Calculated properties

Within DFT-LDA, FeCo2Sn intermetallic (space group P4/mmm) (remark: doubtful: it relaxed to a cell whose proportions differ from the given one's by over 8%) is found to have a calculated band gap of 0.0 eV.
Within GLLB-SC, VNbHf2O8F2 (space group Cm) is found to have a calculated band gap of 5.1 eV.
Within MS-B86bl, ZrZnPbAl (space group Pmmm) is found to have a calculated band gap of 0.0 eV.
indium gallium zinc oxide (InGaZnO4) (space group R3m) was studied in HSE03, where its calculated band gap equals 2.7 eV. As measured, InGaZnO4 (R-3m) has a band gap of 3.5 eV (single crystal).
AlB3NP3 (space group Pm) was studied in BEEF-vdW, where its calculated band gap equals 0.0 eV.
Lu6O3N2 (space group C2/m) ((100) in-plane biaxial strain of +1.5%, no out-of-plane cell relaxation) was studied in DFT (PBEsol), where its calculated band gap equals 0.0 eV.
β-ZrSi (space group Cmcm) (+0.75% uniaxial strain along [100]) was studied in DFT-LDA, where its calculated band gap equals 0.0 eV. Experimentally, unstrained ZrSi (B27, Pnma) has a band gap of 0 eV (metallic, no gap).
Within PBE0, alpha-rhombohedral B (under biaxial strain of +1.6% in the (11-20) plane) is found to have a calculated band gap of 2.7 eV. Experiment gives unstrained B (phase not stated) a band gap of 1.55 eV (298 K).
Within HSE06 hybrid DFT, TiVMn4 intermetallic (space group P-3m1) (constrained to the TiNbMn4 lattice) is found to have a calculated band gap of 0.0 eV.
BaLuCuS2Te (space group Cmcm) was studied in DFT (PBEsol), where its calculated band gap equals 0.4 eV.
V3Re2Al (space group P4/mmm) (on the lattice of V3Ta2Al) was studied in r2SCAN+rVV10, where its calculated band gap equals 0.0 eV.
Within MN15-L, strontium hafnium niobium selenide (Sr2HfNbSe6) (space group P4/mmm) is found to have a calculated band gap of 0.0 eV.
MgSc2Rh intermetallic (space group P4/mmm) was studied in WC, where its calculated band gap equals 0.0 eV.
Within r2SCAN meta-GGA, potassium osmium oxide (KOsO3) (space group Pm-3m) is found to have a calculated band gap of 0.0 eV.
Within DD-r2SCANH, C5H5FBrN (space group P2_1/m) (under 1.5 GPa pressure) is found to have a calculated band gap of 5.1 eV.
niobium telluride (NbTe2) (space group P6_3/mmc) (under biaxial strain of -1% in the (0001) plane) was studied in vdW-DF2, where its calculated band gap equals 0.0 eV. Measurements on unstrained NbTe2 (phase not stated) find a band gap of 0 eV (metallic, no gap).
Ba5SrLa2Cd8 (space group I4/mmm) (on the lattice of Ba5SrLa2In8) was studied in HSE12, where its calculated band gap equals 0.0 eV.
Within N12-SX, C11H7N (space group P2_1) (under 3 GPa pressure) is found to have a calculated band gap of 3.2 eV.
Within r2SCAN meta-GGA, V2CoBaAgNaO8 (space group P3m1) is found to have a calculated band gap of 0.0 eV.
hafnium zirconium vanadium selenide (HfZrVSe6) (space group P312) was studied in OFR2, where its calculated band gap equals 0.0 eV.
Ba2Fe2OSe2H2 (space group I4/mmm) was studied in HSE06 hybrid DFT (remark: doubtful), where its calculated band gap equals 1.8 eV.
scheelite VLuO4 (+0.75% shear deformation between [001] and [100]) was studied in DFT (PBEsol), where its calculated band gap equals 2.5 eV. Experiment gives unstrained VLuO4 (I41/amd) a band gap of 3.87 eV (luminescence excitation spectra).
Al2In2CaSrTe8 (space group P422) was studied in HSE06 hybrid DFT, where its calculated band gap equals 1.3 eV.
Within M06-SX, silver mercury aluminum sulfide (AgHg2AlS4) (space group I-42m) is found to have a calculated band gap of 1.8 eV.
Within r2SCAN+D4, C18H10Cl2O2S2 (space group P-1) (at 2 GPa) is found to have a calculated band gap of 1.3 eV. As measured, C18H10Cl2O2S2 (P-1) at ambient pressure has an optical gap of 2.08 eV (295 K, optical spectroscopy).
Within HSE06 hybrid DFT, NbAu2Co (space group P4/mmm) (on the lattice of NbIr2Co) is found to have a calculated band gap of 0.0 eV.
Within GW (G0W0 from r2SCAN), C2F4 (space group P2_1/c) (under 6 GPa pressure) is found to have a calculated band gap of 9.3 eV.
PdPt4 intermetallic (space group C2/m) (+1% [010] uniaxial strain) was studied in DFT-LDA, where its calculated band gap equals 0.0 eV.
Within AM05, Sc3RhCu2Al3 intermetallic (space group P-62m) is found to have a calculated band gap of 0.0 eV.
Within HISS+SOC, a sheet of Hf4ZrSe10 (+1.5% biaxial strain in its plane) is found to have a calculated band gap of 1.7 eV.
Within CAM-B3LYP, zirconium platinum sulfide (ZrPt2S6) (space group C2/m) (-1.5% [010] uniaxial strain) is found to have a calculated band gap of 4.8 eV.
Within MGGAC, hafnium molybdenum nitride (HfMoN2) (space group P4/mmm) is found to have a calculated band gap of 0.0 eV.